{"compound": "Cr3Fe3Ge2", "space_group": "Amm2, No. 38", "method": "PBEsol", "N(E) within ~0.2 eV of E_F [states/eV per atom]": 0.923, "spin polarization around the Fermi energy [%]": 0.84, "highest spin moment of any atom [μB]": 1.955}
{"compound": "Tl2CS", "space_group": "R-3m", "method": "PET-MAD-S 1.6 (machine-learned potential)", "stiffness matrix element C44 [GPa]": 29.15, "isotropic Poisson ratio (VRH)": 0.324, "longitudinal wave velocity of the polycrystalline aggregate [km s⁻¹]": 3.602, "transverse sound velocity v_t of the polycrystalline aggregate [km s⁻¹]": 1.838, "elastic Debye temperature θ_D [K]": 228.6}
{"compound": "FePd", "space_group": "Pm-3m", "method": "EAM (force field)", "remark": "not the ground state", "mean atomic volume [Å^3/atom]": 13}
{"compound": "barium titanium sulfide (BaTiS3)", "space_group": "R3m, No. 160", "method": "LDA", "compression modulus [GPa]": 80, "experiment": "BaTiS3 (P63/mmc): bulk modulus = 55.4 GPa (powder, synchrotron XRD in a diamond anvil cell)"}
{"compound": "CoCuAl", "space_group": "Imma, No. 74", "system": "at 12 GPa", "method": "PBE", "magnetization M [μ_B/atom]": 0.3}
{"compound": "ordered Mg0.4Zn0.6S", "space_group": "R3m, No. 160", "method": "PBE", "E_f [eV per atom]": -1.0}
{"compound": "Pt10HgPbSi2", "space_group": "Pmmm, No. 47", "method": "PBEsol", "E_f [eV per atom]": -0.3}
{"compound": "Mo3S4Se2", "system": "isolated sheet, -0.5% biaxial strain in its plane", "method": "r2SCAN", "remark": "doubtful", "conduction band minimum below the vacuum level [eV]": 4.5}
{"compound": "BaSrZr2O6", "space_group": "P4/mmm, No. 123", "system": "-0.75% biaxial strain in the (001) plane", "method": "PBE0@PBE", "theoretical smallest valence-to-conduction band gap at the same k-point [eV]": 6.094}
{"compound": "In3GaAs2Sb2", "space_group": "R3m, No. 160", "method": "PET-OMat-S (machine-learned potential)", "mean atomic volume [Å^3/atom]": 31}
{"compound": "SnCdSeTe", "space_group": "R3m, No. 160", "method": "rev-vdW-DF2", "ρ [g/cm3]": 6.575, "average nearest-neighbor distance ⟨d_NN⟩ [Å]": 2.964, "cell parameter a [Å]": 4.300, "lattice constant c [Å]": 20.71, "mean bond length between the Cd site and its 6 nearest neighbours [Å]": 2.969}
{"compound": "Cd2Zn2TeSe3", "space_group": "Fmm2", "method": "mBJ", "theoretical smallest valence-to-conduction band gap at the same k-point [eV]": 1.915}
{"compound": "TiSn2S5Se", "space_group": "P3m1", "system": "+1.5% uniaxial strain along [0001]", "method": "LDA", "mean atomic volume [Å^3/atom]": 21}
{"compound": "alpha-bismuth triborate", "space_group": "C2, No. 5", "system": "+2.25% biaxial strain in the (100) plane", "method": "PBEsol", "theoretical smallest valence-to-conduction band gap at the same k-point [eV]": 4.078}
{"compound": "ilmenite-type CoMnO3", "system": "-1.5% uniaxial strain along [0001]", "method": "PET-OMat-S (machine-learned potential)", "mean atomic volume [Å^3/atom]": 10}
{"compound": "rock-salt magnesium sulfide", "space_group": "Fm-3m, No. 225", "system": "at 10 GPa", "method": "r2SCAN0", "theoretical band-gap energy [eV]": 5.2}
{"compound": "PbGe", "space_group": "F-43m, No. 216", "system": "+1.5% biaxial strain in the (110) plane", "method": "revPBE", "N(E) within ~0.2 eV of E_F [states/eV per atom]": 0.207, "avg. Fermi velocity v_F [10⁵ m/s]": 7.531}
{"compound": "tetradymite-type Sb2SeTe2", "system": "+1% biaxial strain in the (0001) plane", "method": "LDA", "mean atomic volume [Å^3/atom]": 30, "experiment": "unstrained Sb2SeTe2 (R-3m): volume = 30.32 Å³/atom (302 K, diffraction)"}
{"compound": "Pb2HfNbO6", "space_group": "P4/mmm, No. 123", "method": "LDA", "N(E) within ~0.2 eV of E_F [states/eV per atom]": 0.355}
{"compound": "Hf2Ti2CrC5", "space_group": "R-3m", "system": "+2% biaxial strain in the (0001) plane", "method": "PET-OMat-S (machine-learned potential)", "mean atomic volume [Å^3/atom]": 11}
{"compound": "Ga3V3N8", "space_group": "P-6, No. 174", "system": "on the lattice of In3V3N8", "method": "PBE", "theoretical band-gap energy [eV]": 0.2}
{"compound": "NiPt", "space_group": "R-3m", "system": "+2% biaxial strain in the (0001) plane", "method": "PBEsol", "magnetization M [μ_B/atom]": 0.5, "experiment": "unstrained Ni0.5Pt0.5 (alloy, Fm-3m): saturation moment per atom = 0.22 μB (average moment per atom)"}
{"compound": "HgPtO2", "space_group": "R-3m, No. 166", "method": "PBE", "mean atomic volume [Å^3/atom]": 15}
{"compound": "ordered Hf0.5Zr0.5O2", "space_group": "P-4m2, No. 115", "system": "+2% uniaxial strain along [001]", "method": "HSE06@PBE", "theoretical band-gap energy [eV]": 6.3}